Calculated properties

Formula, Symmetry, System, Method, Computed band gap [eV], experiment
orthorhombic Ba2HgS5, Pnma, on the r2SCAN+rVV10 structure, an optimally tuned hybrid with spin-orbit coupling, 3.37, -
tetragonal FeTe, P4/nmm, -, PBE+D3, 0.00, -
Ba2ZrS4, I4/mmm, on the r2SCAN+rVV10 structure, an optimally tuned hybrid with spin-orbit coupling, 1.75, -
beta-gallium sesquiselenide, -, on the r2SCAN structure, HSE06, 2.11, "band gap 2.04 eV (β, 77 K, indirect, electroabsorption)"
CdSc2S4 thiospinel, -, on the r2SCAN structure, an optimally tuned hybrid with spin-orbit coupling, 2.41, band gap 2.3 eV (spinel)
pyrite-type zinc disulfide, -, on the r2SCAN structure, "G0W0 from r2SCAN, plus r2SCAN's shift by spin-orbit coupling", 2.71, band gap 2.7 eV
gamma-Si3N4, Fd-3m, -, vdW-DF2, 3.46, band gap 4.8 eV (c (cubic))
tetragonal silver aluminum ditelluride (AgAlTe2), I-42d, -, OFR2, 1.40, band gap 2.27 eV
portlandite calcium dihydroxide, -, -, PBEsol, 4.20, -
tetragonal thallium selenide iodide (Tl6SeI4), P4/mnc, on the r2SCAN+rVV10 structure, LC-ωPBE, 5.77, band gap 1.86 eV
monoclinic RbAuI3, C2/m, on the r2SCAN+rVV10 structure, r2SCANh, 0.91, "band gap 1.11 eV (distorted double perovskite, monoclinic, powder absorption spectroscopy)"
CsInCl3, I4/m, on the r2SCAN+rVV10 structure, LC-ωPBE, 7.12, "optical gap 3.0 eV (charge-ordered distorted double perovskite, 300 K, optical absorbance)"